Simulation summary

r²SCAN gives Cd2Zn3S5 in Imm2 a lowest optical phonon frequency at Γ (imaginary shown as negative) of 48.01 cm-1, a directionally averaged lattice thermal conductivity κL at 300 K of 10.56 W/m·K and a mean κ_lat of the monoisotopic crystal at T = 300 K of 11.03 W/m·K.
HSE06 gives zincblende CdTe a calculated minimum vertical band gap of 1.516 eV. In the lab, CdTe (F-43m) shows a band gap of 1.5 eV (sphalerite, at Γ).
PBEsol+DMFT gives FePtP in P4/nmm a calculated bandgap of 0.0 eV.
PET-OMat-S (machine-learned potential) predicts that ZnSc2Nb3 in P4/mmm, no. 123 has a volume of 19 Å³ per atom.
PBEsol gives ZnMg3S2Te2 in R3m, no. 160 a mh* (harmonic average over directions) of 0.384 m0.
HSE06+D3(BJ) predicts that Pt2ZrSSe5 in P3m1, no. 156 (+0.75% strain applied along the [0001] axis) has a density of states within about 0.2 eV of the Fermi energy of 0.095 states/eV per atom, an energy relative to the unstrained structure of 0.164 meV atom⁻¹ and a tension-positive uniaxial stress of 0.364 GPa.
PBEsol predicts that ScAgSe2 in R-3m, no. 166 has a volume of 25 Å³ per atom.
LAK predicts that GaNbO4 in F-43m (+1.5% uniaxial strain along [110]) has a volume of 26 Å³ per atom. Measurements on unstrained GaNbO4 (C2) find a volume of 12.59 Å³/atom (diffraction).
PET-OMAD-S (machine-learned potential) predicts that NiSc in Pm-3m, no. 221 has a Hill-averaged shear modulus GH of 46.70 GPa, a modulus of elasticity (Hill average) of 122.8 GPa, a C11 of 160.4 GPa, a C12 of 85.93 GPa, a C44 of 54.32 GPa and a νH of 0.315.
r²SCAN gives CsNaS in P42/mmc a mh* (harmonic average over directions) of 1.946 m0.
LDA predicts that ordered Zn0.5Cd0.5Se in Pmc21, no. 26 (remark: doubtful: it includes the strain energy of another functional's geometry) has a formation energy per atom of -0.6 eV atom⁻¹.
MS2 predicts that ZnMn3N antiperovskite has a density of states within about 0.2 eV of the Fermi energy of 0.454 states/eV per atom, a spin polarization ratio near the Fermi energy of -39.54 % and a largest on-site spin moment of 3.254 Bohr magnetons. Measurements on it find an ordered moment of 1 μB (cubic, for Mn, 4.2 K, Mn II site).